{"compound": "Pt2SnV2Te10", "space_group": "Cm, monoclinic", "method": "rVV10", "density ρ [g/cm³]": 7.385, "average nearest-neighbor distance [angstrom]": 2.752, "cell parameter a [angstrom]": 24.17, "cell length b [angstrom]": 4.055, "lattice constant c [angstrom]": 9.207, "conventional unit-cell parameter β [deg]": 109.9}
{"compound": "Pd4Co5", "space_group": "I4/mmm", "system": "spins ferromagnetic", "method": "r²SCAN", "D(E) averaged from about 0.2 eV below to about 0.2 eV above E_F [states/eV per atom]": 0.793, "spin polarization P close to the Fermi level [%]": -66.39, "maximum site-projected spin moment [Bohr magnetons]": 2.091}
{"compound": "CSe2", "space_group": "Cmce, orthorhombic", "method": "HSE", "calculated minimum direct band gap [eV]": 2.812}
{"compound": "InNiGaF6", "space_group": "P312", "method": "r2SCAN+rVV10", "cell volume per atom [Å³/atom]": 15}
{"compound": "NbSc2SbO8", "space_group": "Cmmm, orthorhombic", "system": "at the lattice parameters of Sc2BiSbO8", "method": "r²SCAN", "average nearest-neighbor distance [angstrom]": 2.019, "mean bond length between the Nb site and its 6 nearest neighbours [angstrom]": 2.026}
{"compound": "fluorite-type SrCl2", "method": "GW (G0W0 from PBE)", "calculated minimum direct band gap [eV]": 8.037, "experiment": "band gap = 7.5 eV (Cl K and L2)"}
{"compound": "C19H15NO6S4", "space_group": "P-1, triclinic", "method": "rVV10", "longest N bond length in the first coordination shell [angstrom]": 1.464}
{"compound": "BaHfAs2O8", "space_group": "P-3m1", "method": "HSE", "electron band mass [m0]": 0.48}
{"compound": "C18H24N2O4", "space_group": "P-1, triclinic", "system": "P = 1 GPa", "method": "AK13", "calculated minimum direct band gap [eV]": 1.193}
{"compound": "PbZrSi2O7", "space_group": "C2", "method": "HLE16", "remark": "doubtful", "orientationally averaged effective hole mass (harmonic average) [m0]": 1.817}
{"compound": "InMn2WB4", "space_group": "Pmmm, orthorhombic", "method": "r²SCAN", "total magnetic moment per atom [μB per atom]": 0.5}
{"compound": "Nb5Pt2", "space_group": "I4/mmm", "method": "GGA-PBEsol", "bulk modulus B [GPa]": 209}